| crystal | space group | theory | remark | result | measured |
|---|---|---|---|---|---|
| ZrHf<sub>2</sub>Sb | No. 63 | r²SCAN | - | density 10.50 g/cm^3; energy relative to competing phases 8 meV atom⁻¹; cohesive energy 5.73 eV/atom; electronic density of states at the Fermi level N(E<sub>F</sub>) 0.78 per eV per atom | - |
| Ba<sub>2</sub>SnAs<sub>2</sub>O<sub>8</sub> | No. 166 | r²SCAN | - | bulk modulus 82 GPa | - |
| Zr<sub>31</sub>FeN<sub>32</sub> | No. 221 | r²SCAN | - | shear modulus of elasticity 157 GPa; elastic modulus 393 GPa | - |
| Eu3InO | Pm-3m | r²SCAN | - | ΔE<sub>f</sub> -1.53 eV/atom | - |
| Cu7AuP8N16 | I-4 | B3LYP | - | computed band gap 3.66 eV | - |
| CaAu5 | F-43m | r²SCAN | - | average volume per atom 19.7 Å³ per atom | - |
| SrV2O6 | Pnma | r²SCAN+U | - | average volume per atom 12.5 Å³ per atom | volume = 12.49 Å³/atom (diffraction) |
| NbTiBiO<sub>6</sub> (110) surface | No. 33 | r²SCAN+rVV10 | about 0.7 eV more on a face of like energy | ionization potential (semilocal DFT) 5.80 eV; electron affinity χ from a semilocal functional 3.06 eV | - |
| InNi<sub>23</sub>Co<sub>8</sub> | No. 123 | r²SCAN | the magnetic order is undecided | magnetization M 1.00 μB per atom | - |
| GaSr | No. 166 | r²SCAN+rVV10 | - | average volume per atom 33.8 Å³ per atom | - |
| CuSbS3 | Pnma | r²SCAN+rVV10 | - | average volume per atom 22.3 Å³ per atom | - |
| Ni3(O2)4 | R-3 | r²SCAN | - | crystal elongation from the Wulff construction 1; degree of flatness of the equilibrium particle shape 1.159; weighted surface energy of the Wulff shape 0.83 J/m2; E<sub>form</sub> (5 nm NP) -0.487 eV/atom | - |